ZnSiAs0.219P1.781 (space group I-42d), random alloy
functional: DFT (r2SCAN)
cell volume per atom: 19 Å^3/atom

Sc-Fe-Sn compound Sc$_{12}$Fe$_6$Sn (space group Im$\bar{3}$)
functional: DFT (r2SCAN)
cell volume per atom: 20 Å^3/atom

Mg$_x$Zn$_{1-x}$Se (x = 0.896) (space group P6$_3$mc), random alloy
functional: r2SCAN+rVV10
cell volume per atom: 26 Å^3/atom

In2S3 (space group R-3c)
functional: DFT (r2SCAN)
cell volume per atom: 22 Å^3/atom
experimental value: volume 21.83 Å³/atom (diffraction)

Ba$_2$YRu$_{0.75}$Ir$_{0.25}$O$_6$ (space group Fm$\bar{3}$m), random alloy
functional: DFT (r2SCAN)
cell volume per atom: 15 Å^3/atom

Co$_x$Rh$_{1-x}$Al (x = 0.733) (space group Pm$\bar{3}$m), random alloy
functional: DFT (r2SCAN)
cell volume per atom: 12 Å^3/atom

Cu$_2$CdGeTe$_{0.4}$Se$_{3.6}$ (space group I$\bar{4}$2m), random alloy
functional: r2SCAN+rVV10
cell volume per atom: 23 Å^3/atom

La$_x$Sr$_{1-x}$Pd$_2$Ge$_2$ (x = 0.5) (space group I4/mmm), random alloy
functional: DFT (r2SCAN)
cell volume per atom: 20 Å^3/atom

nickel cobalt telluride (NiCoTe$_4$) (space group P2/m)
functional: r2SCAN+rVV10
cell volume per atom: 23 Å^3/atom

Zn(V$_x$Al$_{1-x}$)$_2$O$_4$ (x = 0.25) (space group I4$_1$/amd), random alloy
functional: r2SCAN+U
cell volume per atom: 10 Å^3/atom

C10H8CoN6O4S2 (space group P-1)
functional: r2SCAN+rVV10
cell volume per atom: 11 Å^3/atom
experimental value: volume 11.43 Å³/atom (293 K, diffraction)

BaTi$_x$Sn$_{1-x}$O$_3$ (x = 0.905) (space group Pm$\bar{3}$m), random alloy
functional: DFT (r2SCAN)
remark: The cell didn't keep the structure that is given, since the atoms of one kind of site moved 0.12 Å together, so its values are those of a distorted form
cell volume per atom: 13 Å^3/atom

C$_8$H$_6$CdCl$_2$N$_4$ (space group Cmcm)
functional: r2SCAN+rVV10
cell volume per atom: 12 Å^3/atom
experimental value: volume 12.29 Å³/atom (223 K, diffraction)

BaRu2O6 (space group P-31m)
functional: DFT (r2SCAN)
cell volume per atom: 15 Å^3/atom

Cu2Cd0.4Zn0.6GeTe4 (space group I-42m), random alloy
functional: r2SCAN+rVV10
cell volume per atom: 27 Å^3/atom

Hf$_x$Zr$_{1-x}$B$_2$ (x = 0.5) (space group P6/mmm), random alloy
functional: DFT (r2SCAN)
cell volume per atom: 10 Å^3/atom

Mg$_x$Zn$_{1-x}$SiP$_2$ (x = 0.875) (space group I$\bar{4}$2d), random alloy
functional: DFT (r2SCAN)
cell volume per atom: 21 Å^3/atom

Sr4Fe3RuO12 (space group P4/mmm)
functional: DFT (r2SCAN)
cell volume per atom: 12 Å^3/atom

La$_2$Sb$_{0.5}$Bi$_{0.5}$ (space group I4/mmm), random alloy
functional: r2SCAN+rVV10
cell volume per atom: 33 Å^3/atom

lanthanum iron gallium sulfide (La$_3$FeGaS$_7$) (space group P6$_3$)
functional: DFT (r2SCAN)
cell volume per atom: 23 Å^3/atom
experimental value: volume 22.52 Å³/atom (173 K, diffraction)

Sc$_x$Mn$_{1-x}$Se (x = 0.5) (space group Fm$\bar{3}$m), random alloy
functional: DFT (r2SCAN)
cell volume per atom: 20 Å^3/atom

SrLaIr (space group P3m1)
functional: r2SCAN+rVV10
cell volume per atom: 35 Å^3/atom

Zr$_2$CO (space group C2/c)
functional: DFT (r2SCAN)
cell volume per atom: 13 Å^3/atom

Cu$_3$AsSSe$_3$ (space group I$\bar{4}$2m), random alloy
functional: DFT (r2SCAN)
cell volume per atom: 21 Å^3/atom